SOGGA predicts that Al$_{4}$Si$_{4}$AsP$_{3}$ (Cm) (remark: doubtful: it includes the strain energy of another functional's geometry) has an energy of mixing from AlSiP and AlSiAs in the P3m1 structure of 0.132 meV/atom.
DFT (PBEsol) gives Nb2InC MAX phase (P63/mmc) a lowest optical phonon at the zone centre (negative if imaginary) of 68.22 cm⁻¹.
MS-PBEl gives BaSr$_{3}$SiGe$_{3}$ (Pmm2) (remark: doubtful: it includes the strain energy of another functional's geometry) an energy of formation of -0.6 eV/atom.
PET-OMat-S+D3(BJ) (machine-learned potential) predicts that Pt$_{3}$CdO$_{6}$ (Cmmm) has a mean lattice thermal conductivity at 300 K of 39.35 W/(m K) and a mean lattice thermal conductivity at 300 K with a single isotope of each element of 40.50 W/(m K).
DFT (r2SCAN) gives Mg$_{2}$Zn$_{2}$SSe$_{3}$ (P3m1) (uniaxial strain ε = +1% along [11$\bar{2}$0]) a lowest optical phonon at the zone centre (negative if imaginary) of 40.43 cm⁻¹, a mean electronic relative permittivity of 5.064 and a long-wavelength refractive index (mean over directions) of 2.250.
DFT (r2SCAN) predicts that MgGaBi (F-43m) has an energy of formation of 0.0 eV/atom.
vdW-DF3-opt1 predicts that InBPSb (R3m) (uniaxial strain ε = -0.5% along [0001]) has an energy relative to the unstrained cell of 0.301 meV/atom and a uniaxial stress, positive in tension of -0.828 GPa.
DFT (r2SCAN) predicts that MgNi$_{3}$S$_{4}$ (P$\bar{4}$3m) (sheared by +4.5% between the [001] and [110] axes) (remark: without LO-TO splitting) has a top optical phonon of 468 cm-1.
DFT (PBEsol) gives ZrCu$_{2}$Ga (Fm$\bar{3}$m) (remark: without LO-TO splitting) a top optical phonon of 214 cm-1.
DFT (PBEsol) gives MgTiIrGa (F$\bar{4}$3m) a lowest optical phonon at the zone centre (negative if imaginary) of 156.6 cm⁻¹ and a birefringence (extraordinary less ordinary index) of 0.000.
PET-OMAD-S (machine-learned potential) predicts that Cd$_{4}$S$_{2}$SeTe (R3m) (uniaxial strain ε = +1.5% along [1$\bar{1}$00]) has a lowest optical phonon at the zone centre (negative if imaginary) of 24.63 cm⁻¹.
HSE03 predicts that LiBaAs (P4/nmm) has a theoretical band gap of 0.7 eV.
r²SCAN+D3(BJ)-ATM gives Sr$_{2}$GeO$_{4}$ (Ama2) a static permittivity of 12.
DFT (r2SCAN) predicts that HgZnPb$_{2}$As$_{4}$ (I$\bar{4}$) has a density of states within about 0.2 eV of the Fermi level of 0.069 states/eV per atom.
r²SCAN+D3(BJ) predicts that BaZrO$_{3}$ (R$\bar{3}$) has a volume of 16 Å³/atom. When BaZrO3 (Pm-3m) is measured, the volume is 14.73 Å³/atom (diffraction).
PET-OMat-S (machine-learned potential) predicts that cubic diamond (C) (uniaxial strain ε = -1.2% along [111]) has a volume of 6 Å³/atom. In experiments on unstrained C (Fd-3m), the volume is 5.67 Å³/atom (323 K, diffraction).
hybrid DFT (HSE06) gives TaVGe$_{2}$Si$_{2}$ (Amm2) a density of states within about 0.2 eV of the Fermi level of 0.298 states/eV per atom.
SevenNet-0 (machine-learned potential) predicts that YNi$_{2}$Ga (P6$_{3}$/mmc) has an elastic constant C44 of 28.99 GPa, a Poisson's ratio (Hill average) of 0.343, a longitudinal speed of sound in a polycrystal of 4.321 km/s, a transverse speed of sound in a polycrystal of 2.113 km/s and an elastic Debye temperature of 277.9 K.
DFT (r2SCAN) gives ScRu$_{3}$B$_{2}$ (P6/mmm) (cell parameters taken from LuRu$_{3}$B$_{2}$) a density of states within about 0.2 eV of the Fermi level of 0.618 states/eV per atom, a Drude plasma energy (mean over directions) of 4.447 eV, a Drude plasma energy (in the basal plane) of 3.741 eV, a Drude plasma energy (along c) of 5.597 eV, a resistivity times mean free path, ρλ (mean over directions) of 11.32 10⁻¹⁶ Ω m² and a resistivity times mean free path, ρλ (in the basal plane) of 13.56 10⁻¹⁶ Ω m².
OFR2 predicts that W$_{2}$TiMoSe$_{8}$ (P3m1) (remark: doubtful: it includes the strain energy of another functional's geometry) has an energy of formation of -0.8 eV/atom.
DFT (r2SCAN) predicts that Sr$_{2}$Ga$_{2}$Al$_{2}$Te$_{5}$S$_{3}$ (P1) has a static permittivity of 10.
MACE-MPA-0 (machine-learned potential) gives ordered Co$_{4}$Sn$_{0.5}$Ge$_{0.5}$ (C2/m) (remark: without LO-TO splitting) a top optical phonon of 240 cm-1.
HSE06+D3(BJ) gives ZnGeSe$_{3}$ (R$\bar{3}$) a volume of 21 Å³/atom.
DFT (r2SCAN) gives NiB$_{4}$ (R$\bar{3}$m) ((0001) biaxial strain, ε = +1%) (remark: without LO-TO splitting) a top optical phonon of 960 cm-1.